Computed values

We ran PBEsol on SnGe3SSe3 (space group I4mm) and found that its mean atomic volume is 22.3 Å^3/atom.
When Cu2V2Se3S3 (space group Pm) is calculated with r2SCAN, the mean atomic volume is 18.9 Å^3/atom.
When LiZrIrSi (space group F-43m) is calculated with WC, the mean atomic volume is 14.6 Å^3/atom.
When Cd4S3 (space group R-3m) is calculated with PBEsol, the mean atomic volume is 20.7 Å^3/atom.
When KSbF6 (space group Fm-3m) is calculated with PBEsol, the mean atomic volume is 23.2 Å^3/atom.
When Pd7Cu (space group Fmmm) is calculated with GFN1-xTB (tight binding), the mean atomic volume is 15.5 Å^3/atom.
We ran PET-MAD-S 1.6 (machine-learned potential) on SnGe2STe2 (space group P-3m1) (at 1 GPa) and found that its mean atomic volume is 25.5 Å^3/atom.
We ran GFN1-xTB (tight binding) on In2Ga2BAs5 (space group R3m) (-4.5% equibiaxial strain in (0001)) and found that its mean atomic volume is 21.4 Å^3/atom.
We ran PBEsol on Ag2NiGeSe4 (space group I-4) (AFM, alternating (001) planes) and found that its mean atomic volume is 23.0 Å^3/atom.
We ran PBEsol on NpCuPO (space group P4/nmm) and found that its mean atomic volume is 13.9 Å^3/atom. Experiment gives it a volume of 14.57 Å³/atom (100 K, diffraction).
We ran PET-MAD-S 1.6 (machine-learned potential) on Ni4V2Ge5 (space group Ibam) (under uniaxial strain of -1% in the [100] direction) and found that its mean atomic volume is 13.7 Å^3/atom.
When Hf4PtPd (space group P4/mmm) (+1.5% equibiaxial strain in (001)) is calculated with MACE-MPA-0 (machine-learned potential), the mean atomic volume is 19.6 Å^3/atom.
We ran r2SCAN on Mo3Te4 (space group R-3) and found that its mean atomic volume is 26.4 Å^3/atom. In the lab, it shows a volume of 24.94 Å³/atom (293 K, diffraction).
When Tl2SbBi (space group P-4m2) is calculated with r2SCAN, the mean atomic volume is 39.3 Å^3/atom.
When CeRu2BP (space group Cmcm) is calculated with MACE-MPA-0 (machine-learned potential), the mean atomic volume is 15.5 Å^3/atom.
When CsBi4Te6 (space group C2/m) (+1% equibiaxial strain in (100)) is calculated with PBEsol, the mean atomic volume is 36.6 Å^3/atom. Experiment gives unstrained CsBi4Te6 (C2/m) a volume of 36.49 Å³/atom (293 K, diffraction).
When NbMoAs4 (space group P2/m) is calculated with HSE12s, the mean atomic volume is 17.1 Å^3/atom.
We ran r²SCAN+rVV10 on C8H12Cl4N4O2V2 (space group P-1) (at 1 GPa) and found that its mean atomic volume is 11.8 Å^3/atom. In experiments on C8H12Cl4N4O2V2 (P-1) at ambient pressure, the volume is 13.76 Å³/atom (120 K, diffraction).
When Hg2SnGeP4 (space group I-4) is calculated with WC, the mean atomic volume is 23.7 Å^3/atom.
We ran rVV10 on O (space group Cmme) and found that its mean atomic volume is 11.9 Å^3/atom.
When Cs2YbBrCl3 (space group Cmme) is calculated with HSE06, the mean atomic volume is 37.7 Å^3/atom.
We ran r²SCAN+D3(BJ) on C5H10CdN4O4S2 (space group P212121) (4 GPa) and found that its mean atomic volume is 9.5 Å^3/atom.
We ran PBEsol+SOC on Y8AsP3Sb4 (space group I4/mmm) and found that its mean atomic volume is 25.6 Å^3/atom.
We ran r2SCAN on cubic BaPbO3 and found that its mean atomic volume is 15.9 Å^3/atom. In experiments on BaPbO3 (C2/m), the volume is 15.47 Å³/atom (diffraction).